Q: What does mBJ give for rhombohedral Ca₂PI [R3̄m] (-2.4% biaxial strain in the (11-20) plane, other dimensions held)?
A: The hole eff. mass (directional harmonic avg.) is 0.863 m_0.

Q: What does LDA give for rock-salt CaS [Fm-3m]?
A: The hole eff. mass (directional harmonic avg.) is 0.448 m_0, the GH is 45.45 GPa, the modulus of elasticity (Hill average) is 111.5 GPa, the elastic stiffness c11 is 156.1 GPa, the elastic stiffness c12 is 23.78 GPa and the elastic stiffness c44 is 35.20 GPa.

Q: What does PBE give for corundum-type Ga₂O₃?
A: The hole eff. mass (directional harmonic avg.) is 1.416 m_0.

Task: estimate the r2SCAN result for tetragonal ordered Sc₀.₅In₀.₅N [P4/mmm] (remark: doubtful).
Answer: hole eff. mass (directional harmonic avg.) 0.532 m_0

Experimentally, CdSe (F-43m) has a Young's modulus of 53 GPa (film, on GaSb (211)B substrate, nanoindentation). Experimentally, unstrained CdSe (P63mc) has a hole mass of 0.6 m_e (density-of-states) and a shear modulus of 15.29 GPa (polycrystal, 295 K, from pulse-echo speeds of sound).
Task: estimate the PBEsol result for zinc-blende CdSe [F-43m] (-0.5% biaxial strain in the (001) plane).
Answer: hole eff. mass (directional harmonic avg.) 0.131 m_0, GH 15.27 GPa, modulus of elasticity (Hill average) 41.71 GPa, energy difference ΔE with respect to the unstrained lattice 0.232 meV/atom and average in-plane normal stress (+ tensile, − compressive) -0.233 GPa

Task: estimate the PBE result for zinc-blende AlAs (-2% biaxial strain in the (111) plane).
Answer: hole eff. mass (directional harmonic avg.) 0.247 m_0, energy difference ΔE with respect to the unstrained lattice 9.361 meV/atom and average in-plane normal stress (+ tensile, − compressive) -3.273 GPa

Q: What does PBE give for rock-salt MgSe [Fm-3m] (+3% uniaxial strain along [110])?
A: The hole eff. mass (directional harmonic avg.) is 0.339 m_0, the energy difference ΔE with respect to the unstrained lattice is 6.099 meV/atom and the axial stress under uniaxial loading (tensile positive) is 2.974 GPa.

In experiments on unstrained C (diamond, Fd-3m), the hole mass is 0.75 m_e (Hall effective mass).
Task: estimate the GFN1-xTB (tight binding) result for cubic C [Fd3̄m] (-2% biaxial strain in the (001) plane).
Answer: hole eff. mass (directional harmonic avg.) 0.408 m_0, energy difference ΔE with respect to the unstrained lattice 17.36 meV/atom and average in-plane normal stress (+ tensile, − compressive) -25.70 GPa

Q: What does PBEsol give for antifluorite Na2Se [Fm-3m] (at 2 GPa) (remark: doubtful)?
A: The hole eff. mass (directional harmonic avg.) is 0.728 m_0.

Q: What does GLLB-SC give for rock-salt CaO [Fm-3m]?
A: The hole eff. mass (directional harmonic avg.) is 0.812 m_0.

Task: estimate the PBEsol result for tetragonal ordered Sc₀.₅Al₀.₅N [P4/mmm] (+3.6% uniaxial strain along [110]).
Answer: hole eff. mass (directional harmonic avg.) 0.288 m_0, GH 166.9 GPa, modulus of elasticity (Hill average) 394.4 GPa, energy difference ΔE with respect to the unstrained lattice 12.42 meV/atom and axial stress under uniaxial loading (tensile positive) 10.65 GPa

Task: estimate the PBE result for tetragonal BeZnS₂ [P4̄m2] (-0.5% uniaxial strain along [100]).
Answer: hole eff. mass (directional harmonic avg.) 0.450 m_0, energy difference ΔE with respect to the unstrained lattice 0.187 meV/atom and axial stress under uniaxial loading (tensile positive) -0.600 GPa

Q: What does mBJ give for NaNCO [R3m] (+1% biaxial strain in the (0001) plane)?
A: The hole eff. mass (directional harmonic avg.) is 3.229 m_0.

Task: estimate the PBEsol result for NaCl-type CaSe.
Answer: hole eff. mass (directional harmonic avg.) 0.377 m_0, GH 34.62 GPa, modulus of elasticity (Hill average) 85.00 GPa, elastic stiffness c11 118.3 GPa and elastic stiffness c12 18.84 GPa

Task: estimate the rSCAN result for rhombohedral ordered Ga₀.₅Al₀.₅N [R3m].
Answer: hole eff. mass (directional harmonic avg.) 0.523 m_0

Q: What does PBE+D3 give for trigonal ordered In₀.₅Al₀.₅N [P3m1]?
A: The hole eff. mass (directional harmonic avg.) is 0.404 m_0.